First-principles data

La₂FeAlO₆ (Fm3̄m) / PBE (remark: not the ground state) / average volume per atom 11.1 Å³ per atom
TiTaRuCu (F4̄3m) / MACE-MPA-0 (machine-learned potential) / average volume per atom 15.2 Å³ per atom
Ag2Cu2PF (P4mm), at 10 GPa / r²SCAN / average volume per atom 13.6 Å³ per atom
Sn₂TeSe (Pmc2₁) / vdW-DF-C09 / average volume per atom 29.1 Å³ per atom
spinel-type HgAl₂Se₄ / PBE / average volume per atom 23.8 Å³ per atom [measured: HgAl2Se4 (I-4): volume 24.99 Å³/atom (diffraction)]
Mo₂STe₃ (Imm2) / r2SCAN+rVV10 / average volume per atom 24.1 Å³ per atom
fluorite TiO2 (Fm-3m) / SevenNet-0+D3(BJ) (machine-learned potential) / average volume per atom 9.2 Å³ per atom [measured: TiO2 (P42/mnm): volume 10.40 Å³/atom (diffraction)]
FePtNi2 (Pmma), -1.5% biaxial strain in the (100) plane / EAM (force field) / average volume per atom 11.5 Å³ per atom
Mn₂FeNbO₆ (R3) / PBEsol (remark: not the ground state) / average volume per atom 10.4 Å³ per atom
Co₄FePt₃ (I4/mmm) / EAM (force field) / average volume per atom 12.3 Å³ per atom
InGaSb₂ (P3m1) / r2SCAN+D3(BJ) / average volume per atom 31.5 Å³ per atom
NbCrSi (P6̄2m) / PBEsol / average volume per atom 13.7 Å³ per atom
Hf₂CoNi₃Si₄ (C222) / PBE / average volume per atom 13.6 Å³ per atom
gahnite (ZnAl₂O₄), -0.8% uniaxial strain along [001] / MACE-MPA-0 (machine-learned potential) / average volume per atom 9.7 Å³ per atom [measured: unstrained ZnAl2O4 (Fd-3m): volume 9.44 Å³/atom (diffraction)]
vacancy-ordered double perovskite K₂TiCl₆ (Fm3̄m), +0.8% uniaxial strain along [110] / PET-OMAD-S (machine-learned potential) / average volume per atom 25.7 Å³ per atom [measured: unstrained K2TiCl6 (Fm-3m): volume 26.08 Å³/atom (diffraction)]
Ba2Mn2CoF10 (C2/m) / PBE+U / average volume per atom 14.9 Å³ per atom
PbMgSe₂ (R3̄m), at 1 GPa / PBEsol / average volume per atom 23.9 Å³ per atom
rhombohedral BaTiO₃ (R3m) / SevenNet-l3i5+D3(BJ) (machine-learned potential) / average volume per atom 13.1 Å³ per atom [measured: volume 12.84 Å³/atom (diffraction)]
PdAu4Cu3Sn4 (C2/m), -3.6% uniaxial strain along [001] / r²SCAN / average volume per atom 18.1 Å³ per atom
CrRe (Pm-3m), at 16 GPa / PBEsol / average volume per atom 12.4 Å³ per atom
SnSiO₄ (P2) / rigid-ion Morse (force field) / average volume per atom 16.0 Å³ per atom
Au₂Al₂Se₃Te (C2) / PBE / average volume per atom 26.5 Å³ per atom
Sn2Ge2Se2TeS (Pm) / rVV10 / average volume per atom 27.7 Å³ per atom
W₂Se₃Te (P3̄m1), P-3m1 order with 6% unlike pairs / PBE+D3(BJ) / average volume per atom 20.9 Å³ per atom
GeBiSbTe₄ (I4̄m2) / PBE / average volume per atom 33.5 Å³ per atom
MgSiO₃ ilmenite / PBEsol / average volume per atom 8.8 Å³ per atom [measured: volume 8.75 Å³/atom (diffraction)]
RuCuAl₂ (P4/mmm), -2% biaxial strain in the (100) plane / PBEsol / average volume per atom 12.9 Å³ per atom
NbSe₂F (P4/mmm) / LDA / average volume per atom 24.4 Å³ per atom
PbIn₄Te₇ (P3̄m1) / PBE+D3(BJ) / average volume per atom 30.7 Å³ per atom
Pt₂SSe₃ (P2₁/m) / PBE+D3(BJ) / average volume per atom 19.3 Å³ per atom
SnVMoSe₆ (P3m1) / rev-vdW-DF2 / average volume per atom 22.1 Å³ per atom
HfW₂MoO₈ (P2/m) / PBEsol / average volume per atom 11.4 Å³ per atom